First-principles data

PBEsol predicts that In₃GaNPAs₂ (space group Cm) has a formation energy of -0.12 eV/atom.
PBEsol predicts that Nb2Rh3 (space group Immm) has a formation energy of -0.42 eV/atom.
LAK predicts that Mo₃Au (space group Pm3̄n) has a calculated band gap of 0.00 eV.
HSE06+BSE predicts that Na₂AuGaF₆ (space group C2/m) (-0.5% (100) biaxial strain) has a binding energy of the lowest direct exciton of 3.138 eV.
PBEsol predicts that FePd₄Zn (space group P4/mmm) (+3.6% shear deformation between [110] and [001]) (remark: not the ground state) has a density of states within about 0.4 eV of the Fermi level of 0.740 states/eV per atom, a largest spin moment on one atom of 3.074 μB, an energy relative to the unstrained cell of 5.716 meV/atom and a shear stress of 3.639 GPa.
HSE06 predicts that CuInSi₂O₆ (space group R3) (ε_biax = +1% in the (0001) plane, all other strains zero) (remark: doubtful) has a hole mass (harmonic mean over directions) of 3.613 m_e.
PBEsol gives VSn₂PtSe₈ (space group P3m1) (+1.6% strain along [0001], no Poisson relaxation) a density of states within about 0.4 eV of the Fermi level of 0.365 states/eV per atom, a spin polarisation near the Fermi level of 57.65 % and a largest spin moment on one atom of 1.913 μB.
PET-OMAD-S (machine-learned potential) predicts that TiVRh (space group P2/c) (+1.5% biaxial strain in the (001) plane) has an energy relative to the unstrained cell of 4.797 meV/atom and a mean in-plane stress, positive in tension of 3.670 GPa.
PBEsol predicts that CdSnCl₆ (space group R3̄) has an extinction coefficient at 193 nm of 0.908.
HSE06 gives Sr₂Y₂O₅ (space group P4/mmm) a density of 4.753 g/cm³, a mean distance to the nearest neighbour of 2.310 Å, a lattice constant a of 4.306 Å, a lattice constant c of 8.161 Å and a mean distance from the Y site to its 5 nearest neighbours of 2.169 Å.
r²SCAN+rVV10 gives Ti₂ZrSnS₈ (space group P2/m) a formation energy of -1.34 eV/atom.
SevenNet-l3i5 (machine-learned potential) predicts that D0a TaNi₃ (uniaxially strained by +1% along [100]) has a volume of 12.4 Å³/atom. In experiments on unstrained TaNi3 (Pmmn), the volume is 12.34 Å³/atom (diffraction).
PET-OMat-S (machine-learned potential) predicts that RuAuCu₄ (space group Pmmm) has a bulk modulus of 154 GPa.
PET-OMat-S (machine-learned potential) gives Ta5Re3 (space group P4/mmm) a formation energy of -0.37 eV/atom.
PBEsol gives Ag₄In₂SnSb (space group Pm) a density of states within about 0.2 eV of the Fermi level of 0.368 states/eV per atom.
MACE-MPA-0 (machine-learned potential) gives CuPtNiGa (space group P4/nmm) an elastic constant C44 of 85.11 GPa, a Poisson's ratio (Hill average) of 0.357, a longitudinal speed of sound in a polycrystal of 4.462 km/s, a transverse speed of sound in a polycrystal of 2.104 km/s and an elastic Debye temperature of 298.8 K.
HSE06+D3(BJ) gives C₆H₆N₂O₂Te (space group P1̄) a calculated smallest direct gap of 3.045 eV and a hole mass (harmonic mean over directions) of 2.098 m_e.
PBEsol+D3(BJ) gives BeHg₃SeTe₃ (space group Amm2) a calculated band gap of 0.00 eV.
r2SCAN predicts that Ba₂Au₄GaGe₃ (space group P4̄m2) has a density of states within about 0.2 eV of the Fermi level of 0.457 states/eV per atom.
r2SCAN predicts that Ru₄Cu₃Al₃ (space group Cm) (+0.8% (001) biaxial strain) has a density of states within about 0.2 eV of the Fermi level of 0.857 states/eV per atom, an energy relative to the unstrained cell of 0.937 meV/atom and a mean in-plane stress, positive in tension of 1.627 GPa.
PBEsol gives LiSr₂AgP₂ (space group P6̄m2) a lowest optical phonon at the zone centre (negative if imaginary) of 92.03 cm⁻¹.
MS-B86bl predicts that Mn₃AgAl₄ (space group Pmmm) has a calculated band gap of 0.00 eV.
HSE06+D3(BJ) gives Zr2Pt2Se5Te3 (space group P3m1) (remark: doubtful: it includes the strain energy of another functional's geometry) a formation energy of -0.92 eV/atom.
PET-OMat-S (machine-learned potential) gives Ti₂Pd₂GaSb (space group Pmm2) a volume of 18.9 Å³/atom.